Computed values

G0W0 with the Wannier-Mott model (from r2SCAN) gives TlIn5GaO9F3 (P1) (remark: with the binding by the Wannier-Mott model) a calculated optical gap by G0W0 and the Bethe-Salpeter equation of 2.62 eV and an energy of the lowest direct exciton by G0W0 and the Bethe-Salpeter equation of 2.68 eV.
G0W0 with the Bethe-Salpeter equation (from r2SCAN) gives spinel sodium tungstate a calculated optical gap by G0W0 and the Bethe-Salpeter equation of 5.50 eV, an energy of the lowest direct exciton by G0W0 and the Bethe-Salpeter equation of 5.50 eV and a calculated binding energy of the exciton that the optical gap counts of 2.37 eV.
G0W0 with the Wannier-Mott model (from r2SCAN) gives Ca3PbS4 (Cmmm) (remark: estimated for the indirect exciton, with the direct one at 3.82 eV, and with the binding by the Wannier-Mott model) a calculated optical gap by G0W0 and the Bethe-Salpeter equation of 3.73 eV.
G0W0 with the Bethe-Salpeter equation (from r2SCAN) gives RbCa2Mo2O8(OH)·H2O (Cm) a calculated optical gap by G0W0 and the Bethe-Salpeter equation of 5.00 eV, an energy of the lowest direct exciton by G0W0 and the Bethe-Salpeter equation of 5.09 eV and a calculated binding energy of the exciton that the optical gap counts of 2.72 eV.
G0W0 with the Wannier-Mott model (from r2SCAN) predicts that Mg9HgAl4Se16 (C2) (remark: with the binding by the Wannier-Mott model) has a calculated optical gap by G0W0 and the Bethe-Salpeter equation of 3.34 eV.
G0W0 with the Wannier-Mott model (from r2SCAN) predicts that CdGa2SiP4 (I-42m) (remark: with the binding by the Wannier-Mott model) has a calculated optical gap by G0W0 and the Bethe-Salpeter equation of 2.25 eV and an energy of the lowest direct exciton by G0W0 and the Bethe-Salpeter equation of 2.26 eV.
G0W0 with the Bethe-Salpeter equation (from r2SCAN) predicts that DyOCl (P4/nmm) (remark: 4f levels left out) has a calculated optical gap by G0W0 and the Bethe-Salpeter equation of 6.90 eV, an energy of the lowest direct exciton by G0W0 and the Bethe-Salpeter equation of 6.94 eV and a calculated binding energy of the exciton that the optical gap counts of 0.33 eV. Experimentally, DyOCl (P4/nmm) has an optical gap of 5.72 eV (tetragonal PbFCl-type, powder, diffuse reflectance spectroscopy).
G0W0 with the Bethe-Salpeter equation (from r2SCAN) gives Li2Mg5In2O9 (C2/m) (remark: estimated for the indirect exciton, with the direct one at 5.38 eV) a calculated optical gap by G0W0 and the Bethe-Salpeter equation of 5.28 eV.